DFT results

Compound & Symmetry & Case & Functional & Remark & Result & measured \\
\hline
InB$_3$N$_3$As & Pmm2, no. 25 & - & PBE+D3(BJ) & - & theoretical band gap 0.00 eV & - \\
TiTaNb$_2$Co$_4$ & Amm2, no. 38 & uniaxial strain ε = +1.6% along [001] & r2SCAN & - & volume 13.7 Å³/atom & - \\
TaW2N3 & P-62c & +2.4% biaxial strain in the (0001) plane & PBE & - & theoretical band gap 0.00 eV & - \\
ZrRuGe$_2$Si$_2$ & C2, no. 5 & uniaxial strain ε = -3% along [010] & PBE & - & energy relative to the unstrained cell 5.521 meV/atom; uniaxial stress, positive in tension -3.989 GPa & - \\
half-Heusler ScPtSb & - & - & PBE & doubtful & electron effective mass 0.15 m_e & - \\
WSe2 & - & sheet, +1% biaxial strain in its plane & PBEsol & - & mean distance to the nearest neighbour 2.531 Å; height between the outermost atoms 3.325 Å; shortest distance from W to its first shell of neighbours 2.531 Å; longest distance from W to its first shell of neighbours 2.531 Å & - \\
rhombohedral KNbO3 & R3m & started as R3c & PBEsol & - & energy relative to the R3m structure 0.03 meV/atom & - \\
CuAu-ordered InGaSb$_2$ & - & - & PBEsol & doubtful: the k-mesh, or the interpolation on it, may be too coarse & longitudinal speed of sound in a polycrystal 3.660 km/s; transverse speed of sound in a polycrystal 2.002 km/s; elastic Debye temperature 210.5 K & - \\
Ti4WC5 & R-3m & -1% uniaxial strain along [0001] & PBEsol & - & volume 9.9 Å³/atom & - \\
ZrSSe & P-3m1 & - & rev-vdW-DF2 & without LO-TO splitting & highest zone-center phonon 320 cm-1 & - \\
Hf$_2$ZrS$_5$Se & - & 2D form & WC & doubtful & electron effective mass 0.44 m_e & - \\
In2SbBr & - & sheet & vdW-DF-C09 & - & theoretical smallest direct gap 1.353 eV & - \\
ZrCoGe$_2$ & Pmc2$_1$, no. 26 & - & PET-OMat-S (machine-learned potential) & - & bulk modulus 116 GPa & - \\
Hf$_3$Si$_3$N$_8$ & R3, no. 146 & - & HSE06 & - & theoretical band gap 3.91 eV & - \\
Rb$_2$GeS$_3$ & C2/m, no. 12 & (001) in-plane biaxial strain of +4.5% & PET-OMat-S (machine-learned potential) & - & volume 34.5 Å³/atom & unstrained Rb2GeS3 (C2/m): volume = 30.40 Å³/atom (296 K, diffraction) \\
SnO & - & sheet & HSE06 & - & electron affinity 2.95 eV & - \\
HfZrO$_3$Te & - & 2D form, uniaxial strain ε$_{xx}$ = +1%, x ∥ shortest lattice vector & HSE06@PBE & doubtful & ionization potential 5.09 eV & - \\
NiCdCuAl & F$\bar{4}$3m, no. 216 & using the NiPtCuAl cell parameters & PBE & - & magnetic moment 0.00 μB/atom & - \\
CoZnO$_2$ & P3m1, no. 156 & ferromagnetic (10$\bar{1}$0) sheets with alternating magnetization & PBEsol & - & magnetic moment 0.00 μB/atom & - \\
Mn$_2$PI & R$\bar{3}$m, no. 166 & - & SevenNet-0 (machine-learned potential) & not the ground state; doubtful: it relaxed to a cell whose proportions differ from the given one's by over 8% & shear modulus (Hill average) 26.57 GPa; Young's modulus (Hill average) 66.47 GPa; elastic constant C11 102.9 GPa; elastic constant C12 28.05 GPa; elastic constant C13 16.22 GPa; elastic constant C33 79.23 GPa & - \\
InGa3O6 & Cm & +0.75% uniaxial strain along [010] & SevenNet-0 (machine-learned potential) & - & energy relative to the unstrained cell 0.413 meV/atom; uniaxial stress, positive in tension 1.481 GPa & - \\
ScGe$_2$SbTe$_5$ & P3m1, no. 156 & - & rev-vdW-DF2 & - & lattice constant a 4.215 Å; lattice constant c 17.04 Å; density 6.016 g/cm³; mean distance to the nearest neighbour 2.929 Å; shortest distance from Sc to its first shell of neighbours 2.889 Å; longest distance from Sc to its first shell of neighbours 3.012 Å & - \\
NiPt & R$\bar{3}$m, no. 166 & - & PBE & - & density 15.53 g/cm³; mean distance to the nearest neighbour 2.639 Å; lattice constant a 2.717 Å; lattice constant c 12.73 Å; shortest distance from Pt to another atom 2.639 Å & - \\
InGaO3 & Cm & +3.6% biaxial strain in the (001) plane, other dimensions held & PET-OMat-S+D3(BJ) (machine-learned potential) & - & energy relative to the unstrained cell 24.71 meV/atom; mean in-plane stress, positive in tension 8.504 GPa & - \\